Computed values

ZrI3 (zirconium triiodide) (space group Pmmn) by B3LYP (remark: it relaxed far from the starting structure) -> lattice constant a 6.860 Å, lattice constant b 21.197 Å, lattice constant c 12.263 Å; vs lab value: a = 6.679, b = 12.594, c = 7.292 Å (293 K, diffraction, on the paper's own axes)
o-terbium manganite by PBE+U (remark: the highest polar mode's) -> TO phonon at Γ 547 cm⁻¹
rock-salt europium selenide (space group Fm-3m) by r²SCAN+rVV10, at 300 K with vibrations -> volume 28 Å³/atom; vs lab value: volume 29.66 Å³/atom (diffraction)
Pb4V2O21Se6 (space group Fdd2) by rVV10 -> formation energy -1.4 eV/atom
rock-salt silver(I) fluoride (space group Fm-3m) by revTPSS -> lattice constant a 4.911 Å; vs lab value: a = 4.92 Å (rocksalt, 298 K)
AlB2-type MnB2 (space group P6/mmm) by revPBE -> formation energy -0.3 eV/atom; vs lab value: formation enthalpy -94.2 kJ/mol (298 K)
CdSc2S4 (space group Fd-3m) by r²SCAN+rVV10 -> theoretical least direct gap 1.33 eV; vs lab value: optical gap 2.3 eV (spinel, optical absorption)
defect chalcopyrite mercury indium selenide by DFT-HSE06 -> theoretical band gap 1.5 eV; vs lab value: band gap 1.45 eV
antifluorite magnesium stannide by rVV10 -> lattice constant a 6.836 Å; vs lab value: a = 6.763 Å (fluorite type)
uvarovite (Cr2Ca3Si3O12) by optB88-vdW -> spin moment of Cr 2.40 μB
beta-SrCN2 (space group R-3m) by AM05 -> lattice constant a 3.972 Å, lattice constant c 15.053 Å; vs lab value: a = 3.973, c = 15.028 Å (293 K, diffraction)
C14 Laves phase Fe2Nb (space group P63/mmc) by LAK -> volume 15 Å³/atom
orthorhombic BaI2 (space group Pnma) by BLYP -> volume 50 Å³/atom; vs lab value: volume 42.18 Å³/atom (diffraction)
Pd2EuSi2 (space group I4/mmm) by r²SCAN+rVV10 -> spin moment of Eu 6.70 μB
B2 RuGa (space group Pm-3m) by OFR2 -> formation energy -0.3 eV/atom; vs lab value: formation enthalpy -70.8 kJ/mol (powder, high-temperature direct synthesis calorimetry)
CaGeO3 perovskite (space group Pnma) by DFT-HSE06 -> lattice constant a 5.282 Å, lattice constant b 7.441 Å, lattice constant c 5.256 Å; vs lab value: a = 5.269, b = 7.445, c = 5.261 Å (diffraction, on the paper's own axes)
CaSiN2 (calcium silicon nitride) (space group Pbca) by DFT-PBEsol -> lattice constant a 5.106 Å, lattice constant b 10.161 Å, lattice constant c 14.790 Å; vs lab value: a = 5.123, b = 10.207, c = 14.823 Å (150 K, diffraction, on the paper's own axes)
chalcopyrite CuGaS2 (space group I-42d), on the r2SCAN structure by an optimally tuned hybrid with spin-orbit coupling -> theoretical band gap 2.3 eV; vs lab value: band gap 2.5 eV (chalcopyrite, 298 K)
B1 rubidium bromide by r²SCANh -> highest phonon at Γ with LO-TO splitting 125 cm⁻¹, LO phonon at Γ 125 cm⁻¹; vs lab value: zone-centre LO phonon 129 cm⁻¹
CsH2PO4 (cesium dihydrogen phosphate) (space group P21/m) by DFT-PBEsol -> elastic constant C33 32.5 GPa, elastic constant C44 9.1 GPa, elastic constant C66 6.1 GPa
cubic potassium niobate by r²SCANh -> formation energy -2.8 eV/atom; vs lab value: KNbO3 (orthorhombic perovskite, Amm2): formation enthalpy -2.769 eV/atom (powder, 298 K, oxide melt solution calorimetry with thermochemical cycle)
Heusler SnTiRu2 (space group Fm-3m) by DFT-r2SCAN -> cohesive energy 5.76 eV per atom
HoPO4 (holmium phosphate) (space group I41/amd) by SCAN -> formation energy -3.3 eV/atom; vs lab value: formation enthalpy -1972 kJ/mol (powder, 298.15 K, oxide-melt solution calorimetry)
brownmillerite dicalcium ferrite by r²SCANh -> formation energy -2.5 eV/atom; vs lab value: formation enthalpy -2130.1 kJ/mol, or -2.453 eV/atom (298 K)